Simulation summary

When BaIrTe (P6̄m2) is calculated with PET-OMat-S (machine-learned potential), the polycrystalline shear modulus in the Voigt-Reuss-Hill approximation is 13.06 GPa, the Young's modulus (Voigt–Reuss–Hill average) is 36.72 GPa, the stiffness matrix element C11 is 103.6 GPa, the stiffness matrix element C12 is 94.98 GPa, the stiffness matrix element C13 is 33.42 GPa and the stiffness matrix element C33 is 83.14 GPa.

When HfTiNbGe (P4mm) is calculated with HSE06, the B0 is 140 GPa.

We ran AM05 on YCuOTe (P4/nmm) (at 5 GPa) and found that its volume per atom is 17.1 A^3/atom.

When Ca₅STe₄ (I4̄m2) is calculated with PET-OMAD-S (machine-learned potential) (remark: without LO-TO splitting), the ω_max(Γ) is 324 cm^-1.

We ran HSE06 on Nb2VCN2 (Amm2) and found that its volume per atom is 10.1 A^3/atom.

We ran r²SCAN on InGa3SbAs3 (Amm2) (at 0.5 GPa) and found that its longest center-to-vertex distance in the Ga coordination polyhedron is 2.639 Å and its change in cell volume is -0.777 %.

In experiments on Cu2SnS3 (Cc), the volume is 20.11 Å³/atom (diffraction). We ran HSE06 on Cu₂SnS₃ (Imm2) and found that its volume per atom is 20.4 A^3/atom.

As measured, Y2O3 (Ia-3) at ambient pressure has an electronic permittivity of 3.72 (square of refractive index) and a refractive index of 1.914 (ceramic, at 587.6 nm). When Y₂O₃ (Pbcn) (P = 20 GPa) is calculated with PBEsol, the min. optical phonon freq. at Γ (imag. as negative) is 77.12 cm^-1, the average high-frequency dielectric constant is 4.450 and the isotropically averaged refractive index n(λ → ∞) is 2.109.

When Mo₂MnVPt₄ (Cmmm) is calculated with SevenNet-l3i5 (machine-learned potential) (remark: without LO-TO splitting), the ω_max(Γ) is 234 cm^-1.

When TlCu3SeS (C2/m) is calculated with PET-OMat-S (machine-learned potential) (remark: doubtful: the cell and its end members may not have kept one structure), the mixing enthalpy with respect to C2/m TlCu₃Se₂ and C2/m TlCu₃S₂ is 4.498 meV per atom.

When Tl₂ZrCl₄Br₂ (C2/m) is calculated with rSCAN, the effective mass of electrons is 1.85 m_0.

We ran r²SCAN on La₄Ag₃Zn (P4/mmm) (P = 8 GPa) and found that its a is 3.666 Å, its c lattice constant is 14.49 Å, its theoretical density is 8.056 g cm⁻³ and its average nearest-neighbor distance ⟨dNN⟩ is 3.149 Å.